We ran HISS on Hf4Zn2Cd5 in P2/m and found that its mean atomic volume is 20.2 Å³/atom. When MnCr2GeS6 in R3 (R3 chemical order, 38% hetero-pairs) is calculated with r²SCAN, the mean atomic volume is 17.9 Å³/atom. We ran r²SCAN on Sn2Ge in Fm-3m and found that its mean atomic volume is 27.6 Å³/atom. We ran GGA-PBEsol on chalcopyrite LiInSe2 and found that its mean atomic volume is 25.9 Å³/atom. When Co3PdPt2 in Amm2 (spin polarization neglected) is calculated with GGA-PBEsol, the mean atomic volume is 12.5 Å³/atom. When Ti2WAl2 in C2/m (ε_biax = -1.2% in the (001) plane) is calculated with HSEsol, the mean atomic volume is 15.3 Å³/atom. We ran PET-OMat-S (machine-learned potential) on K5CuSb2 in R-3m and found that its mean atomic volume is 36.8 Å³/atom. When C2H4O2SSe in Pc (at 3 gigapascals) is calculated with HSE06+D3(BJ), the mean atomic volume is 10.1 Å³/atom. Experimentally, C2H4O2SSe (Pc) at ambient pressure has a volume of 11.87 Å³/atom (173 K, diffraction). We ran HSE12s+SOC on Pt4AgPdGe2 in Cm and found that its mean atomic volume is 15.4 Å³/atom. We ran PET-OMat-S (machine-learned potential) on NiGe2 in Fm-3m and found that its mean atomic volume is 15.6 Å³/atom. We ran HSE on ZrAl2 in P6222 and found that its mean atomic volume is 19.4 Å³/atom. When Fe2Co2Al7 in C2/m is calculated with EAM (force field), the mean atomic volume is 15.1 Å³/atom. We ran HSE on Ba4Sr3MgSi4 in Pm and found that its mean atomic volume is 34.1 Å³/atom. When BaCaAl2Bi4 in Imma is calculated with GGA-PBEsol, the mean atomic volume is 29.1 Å³/atom. When Ag2TaPO6 in C2/m is calculated with HSE, the mean atomic volume is 13.8 Å³/atom. When CsPuCO5 in P6_3/mmc is calculated with MACE-MPA-0 (machine-learned potential), the mean atomic volume is 18.2 Å³/atom. We ran PET-OMat-S (machine-learned potential) on FeNbF6 in Fm-3m (at 6 GPa) and found that its mean atomic volume is 15.9 Å³/atom. In the lab, FeNbF6 (R-3) at ambient pressure shows a volume of 14.85 Å³/atom (diffraction). When MnFe5CoNi in Immm (ε_biax = -3% in the (001) plane) is calculated with MEAM (force field), the mean atomic volume is 11.6 Å³/atom. We ran r²SCAN on Ti5Pb3 in P6_3/mcm (uniaxially strained by -1.2% along [0001]) and found that its mean atomic volume is 19.8 Å³/atom. When MoSn2S2Se4 in P3m1 (at 6 gigapascals) is calculated with rev-vdW-DF2, the mean atomic volume is 20.6 Å³/atom. When Pt4In3Ge in I4/mmm is calculated with r²SCAN, the mean atomic volume is 17.3 Å³/atom. We ran GGA-PBEsol on Ta4CrW3N4 in I4mm (ε_biax = +3% in the (001) plane) and found that its mean atomic volume is 12.4 Å³/atom. When InGa6Sb4As3 in R3m is calculated with r²SCAN, the mean atomic volume is 27.1 Å³/atom. When SrMg2Pt4Si4 in I-42m (at 5 gigapascals) is calculated with GGA-PBEsol, the mean atomic volume is 17.6 Å³/atom.